{"formula": "H6RuSr2", "sg": "Fm-3m", "case": "+1% biaxial strain in the (001) plane", "xc": "GGA-PBEsol", "εs": 11}
{"formula": "S2TeZn3", "sg": "P3m1", "case": "-1.5% biaxial strain in the (0001) plane, other dimensions held", "xc": "Stillinger-Weber (force field)", "E_strained − E_unstrained [meV atom⁻¹]": 9.747, "⟨σ∥⟩ (tension positive) [GPa]": -4.750}
{"formula": "D03 Fe3Si", "case": "-2.4% uniaxial strain along [001], other dimensions held", "xc": "r2SCAN meta-GGA", "D(E) averaged from about 0.2 eV below to about 0.2 eV above EF [states/eV per atom]": 0.700, "⟨vF⟩ [10⁵ m/s]": 4.129, "spin polarization around the Fermi energy [%]": -38.53, "largest on-site spin moment [μ_B]": 2.640, "uniaxial stress (tension positive) [GPa]": -5.401, "experiment": "unstrained Fe3Si (DO3 ordered, Fm-3m): ordered moment 1.35 μB (for Fe, polarized neutron diffraction)"}
{"formula": "GeO", "sg": "Fm-3m", "xc": "vdW-DF-cx", "theoretical electronic band gap [eV]": 0.0}
{"formula": "Mo2Ru4IrAl", "sg": "R-3m", "xc": "HSE06 hybrid DFT", "theoretical electronic band gap [eV]": 0.0}
{"formula": "MnSeTe", "sg": "P3m1", "xc": "HSE06 hybrid DFT", "theoretical electronic band gap [eV]": 0.0}
{"formula": "AgK3O2Rb2Te", "sg": "Pmm2", "case": "+3% biaxial strain in the (100) plane, other dimensions held", "xc": "DD-RSH-CAM", "theoretical electronic band gap [eV]": 3.7}
{"formula": "Cd4MgSe5TeZn", "sg": "Cm", "xc": "RS-DDH", "theoretical electronic band gap [eV]": 1.9}
{"formula": "Hg2SnGeP4", "sg": "I-4", "xc": "HSE06 hybrid DFT", "E_form [eV per atom]": 0.0}
{"formula": "InOY3", "sg": "Pm-3m", "xc": "r2SCAN meta-GGA", "atomic volume [Å³ per atom]": 22}
{"formula": "Ba3La4O9", "sg": "R32", "xc": "DFT-LDA", "remark": "doubtful: it includes the strain energy of another functional's geometry", "E_form [eV per atom]": -3.4}
{"formula": "CaNiO6Ru", "sg": "P312", "case": "on the lattice of BaRuNiO6", "xc": "HSE06 hybrid DFT", "magnetization M [μB/atom]": 0.2}
{"formula": "Co2Ge2La", "sg": "I4/mmm", "xc": "optB88-vdW", "D(E) averaged from about 0.2 eV below to about 0.2 eV above EF [states/eV per atom]": 0.899}
{"formula": "CdO3Ti", "sg": "Cmc21", "xc": "r2SCAN meta-GGA", "remark": "without LO-TO splitting", "top zone-centre optical mode [cm⁻¹]": 705, "experiment": "CdO3Ti (R-3): highest zone-centre phonon 694 cm⁻¹ (powder, Raman spectroscopy)"}
{"formula": "BiMgO3", "sg": "R-3", "case": "-2% biaxial strain in the (10-10) plane", "xc": "HISS", "atomic volume [Å³ per atom]": 13}
{"formula": "NbTaZr", "sg": "I4mm", "xc": "HSE06 hybrid DFT", "elastic-constant Debye temperature TD [K]": 263.4}
{"formula": "Au2BaNi", "sg": "R-3m", "xc": "MACE-MPA-0 (machine-learned potential)", "remark": "without LO-TO splitting", "top zone-centre optical mode [cm⁻¹]": 165}
{"formula": "GaIn2Zr3", "sg": "P4/mmm", "xc": "GGA-PBEsol", "ρ(300 K) [uOhm cm]": 20}
{"formula": "BrCl3LiNa3", "sg": "P4/mmm", "xc": "DFT-LDA", "remark": "doubtful: it includes the strain energy of another functional's geometry", "Li4Cl3Br–Na4Cl3Br mixing energy (Pm-3m endmembers as reference) [meV atom⁻¹]": 20.58}
{"formula": "Ga3In2P5", "sg": "R3m", "xc": "GGA-PBEsol", "electron band mass [m0]": 0.11}
{"formula": "GaZr3", "sg": "P63/mmc", "xc": "PET-OMat-S (machine-learned potential)", "remark": "without LO-TO splitting", "top zone-centre optical mode [cm⁻¹]": 207}
{"formula": "MoTaW4", "sg": "Cmmm", "xc": "optB86b-vdW", "D(E) averaged from about 0.2 eV below to about 0.2 eV above EF [states/eV per atom]": 0.406}
{"formula": "Mn5Si", "sg": "Cmmm", "xc": "optB88-vdW", "D(E) averaged from about 0.2 eV below to about 0.2 eV above EF [states/eV per atom]": 1.239, "spin polarization around the Fermi energy [%]": 37.71, "largest on-site spin moment [μ_B]": 2.136}
{"formula": "KSe4TeTl", "sg": "Cm", "case": "+0.8% biaxial strain in the (001) plane", "xc": "r²SCAN+SOC", "theoretical lowest direct bandgap [eV]": 1.095}
{"formula": "LiNOSi", "sg": "Pmmn", "xc": "SCAN+rVV10", "E_form [eV per atom]": -1.9}
{"formula": "Au4HfZn", "sg": "P-1", "xc": "HSE06 hybrid DFT", "D(E) averaged from about 0.4 eV below to about 0.4 eV above EF [states/eV per atom]": 0.256}
{"formula": "N6Ti2VZr3", "sg": "P-3m1", "xc": "PET-OMat-S (machine-learned potential)", "E_form [eV per atom]": -1.6}
{"formula": "CuNiSr2", "sg": "R3m", "xc": "r2SCAN meta-GGA", "remark": "without LO-TO splitting", "top zone-centre optical mode [cm⁻¹]": 197}
{"formula": "MgNa2SnTe4", "sg": "P2/m", "xc": "r2SCAN meta-GGA", "theoretical electronic band gap [eV]": 0.0}
{"formula": "Ag2S2SiTe2Zn", "sg": "C2", "xc": "r²SCAN+SOC", "hole conductivity effective mass (directional harmonic mean) [m0]": 0.858}
{"formula": "NbZrW", "sg": "Imma", "xc": "r²SCAN+SOC", "E_form [eV per atom]": 0.3}
{"formula": "AlSb", "sg": "F-43m", "case": "+2.25% shear strain between [110] and [001]", "xc": "r2SCAN meta-GGA", "remark": "without LO-TO splitting", "top zone-centre optical mode [cm⁻¹]": 317, "experiment": "unstrained AlSb (F-43m): highest zone-centre phonon 319 cm⁻¹ (infrared reststrahlen reflectivity)"}